Calculated properties

G0W0 with the Bethe-Salpeter equation (from r²SCAN) run on BeMoO4 (I-4) (remark: estimated for the indirect exciton, with the direct one at 4.46 eV) finished: computed G0W0+BSE optical gap = 4.30 eV
G0W0 with the Bethe-Salpeter equation (from r²SCAN) run on Rb2Sn(CO3)2 (R-3m) (remark: estimated for the indirect exciton, with the direct one at 4.52 eV) finished: computed G0W0+BSE optical gap = 4.28 eV
G0W0 with the Bethe-Salpeter equation (from r²SCAN) run on KMg2InCl6 (Pmn21) finished: computed G0W0+BSE optical gap = 5.53 eV, lowest direct excitonic transition energy from G₀W₀ and the Bethe–Salpeter equation = 5.56 eV, computed exciton binding energy included in the optical gap = 0.70 eV
G0W0 with the Bethe-Salpeter equation (from r²SCAN) run on KNH2 (P2_1/m) finished: computed G0W0+BSE optical gap = 4.11 eV, lowest direct excitonic transition energy from G₀W₀ and the Bethe–Salpeter equation = 4.11 eV, computed exciton binding energy included in the optical gap = 0.93 eV
G0W0 with the Bethe-Salpeter equation (from r²SCAN) run on K2LiAl3F12 (R-3m) (remark: estimated for the indirect exciton, with the direct one at 10.46 eV) finished: computed G0W0+BSE optical gap = 10.24 eV
G0W0 with the Bethe-Salpeter equation (from r²SCAN) run on β-ZrNCl (remark: estimated for the indirect exciton, with the direct one at 2.86 eV) finished: computed G0W0+BSE optical gap = 2.53 eV [observed: band gap = 2.5 eV]
G0W0 with the Bethe-Salpeter equation (from r²SCAN) run on RbBiF6 (Fm-3m) finished: computed G0W0+BSE optical gap = 4.44 eV, lowest direct excitonic transition energy from G₀W₀ and the Bethe–Salpeter equation = 4.44 eV, computed exciton binding energy included in the optical gap = 4.10 eV
G0W0 with the Bethe-Salpeter equation (from r²SCAN) run on BaSr3O4 (Pm-3m) finished: computed G0W0+BSE optical gap = 4.18 eV, lowest direct excitonic transition energy from G₀W₀ and the Bethe–Salpeter equation = 4.18 eV, computed exciton binding energy included in the optical gap = 0.46 eV
G0W0 with the Bethe-Salpeter equation (from r²SCAN) run on YInCl4 (P2/c) (remark: estimated for the indirect exciton, with the direct one at 5.05 eV) finished: computed G0W0+BSE optical gap = 4.91 eV
G0W0 with the Bethe-Salpeter equation (from r²SCAN) run on Li2BaSnS4 (I-42m) finished: computed G0W0+BSE optical gap = 3.98 eV, lowest direct excitonic transition energy from G₀W₀ and the Bethe–Salpeter equation = 3.98 eV, computed exciton binding energy included in the optical gap = 0.35 eV [observed: band gap = 3.07 eV (powder)]
G0W0 with the Bethe-Salpeter equation (from r²SCAN) run on MgSnF6 (R-3) finished: computed G0W0+BSE optical gap = 8.31 eV, lowest direct excitonic transition energy from G₀W₀ and the Bethe–Salpeter equation = 8.31 eV, computed exciton binding energy included in the optical gap = 2.24 eV
G0W0 with the Bethe-Salpeter equation (from r²SCAN) run on KGeCl3 (P2_1/m) finished: computed G0W0+BSE optical gap = 4.87 eV, lowest direct excitonic transition energy from G₀W₀ and the Bethe–Salpeter equation = 4.89 eV, computed exciton binding energy included in the optical gap = 1.14 eV